First-principles data

At the PBE+D3(BJ) level, W2Mo2S7Se (P3m1) shows a calculated direct gap E_g,dir of 1.560 eV.
According to PET-OMat-S+D3(BJ) (machine-learned potential), Ga2AlBN4 (Pm) has an atomic volume of 10 Å³/atom.
According to HSE06@PBE, MgZn3O4 (Pm) (at 2 GPa) has a calculated VBM–CBM gap of 3.0 eV. In experiments on Mg0.25Zn0.75O (alloy, wurtzite, P63mc), the band gap is 3.8 eV (film, 300 K, optical absorption).
At the PET-OMat-S (machine-learned potential) level, FeZn13 (C2/m) shows a ΔE_f of 0.0 eV per atom.
At the PET-OMat-S+D3(BJ) (machine-learned potential) level, Se5S (P1) (-2% uniaxial strain along [001]) shows an atomic volume of 25 Å³/atom.
At the GGA-PBE level, Sn5C4Ge (R3m) shows an atomic volume of 19 Å³/atom.
According to r²SCAN, VPt2Si3 (Pmc2_1) ((001)-plane biaxial strain: +2.4%) has a mean density of states in a window of roughly ±0.4 eV centred on E_F of 0.364 states/eV per atom, a strain energy E_s of 17.77 meV per atom and a mean in-plane normal stress in the tension-positive convention of 8.003 GPa.
At the LDA level, PbMn2SeTe2 (Imm2) (lattice fixed to that of PbMg2SeTe2) shows a net magnetic moment μ of 1.7 μB/atom.
At the rev-vdW-DF2 level, ZrMo2HfSi4 (Pmm2) (at 4 GPa) shows a calculated VBM–CBM gap of 0.0 eV.
At the GFN1-xTB (tight binding) level, SnSi4Ge5 (I-4) (remark: without LO-TO splitting) shows a highest optical phonon frequency at Γ of 341 1/cm.
According to GGA-PBEsol, NaMnO2 (sodium manganese(III) oxide) (C2/m) (lattice fixed to that of NaNiO2) has a largest atomic spin magnetic moment of 3.578 μB. In experiments on unstrained NaMnO2 (C2/m), the ordered moment is 2.92 μB (for Mn, neutron powder diffraction).
According to r2SCAN+rVV10, BP (P63/mmc) (remark: without LO-TO splitting) has a highest optical phonon frequency at Γ of 984 1/cm. Experimentally, BP (zinc blende, F-43m) has a highest zone-centre phonon of 794 cm⁻¹ (300 K, Raman scattering).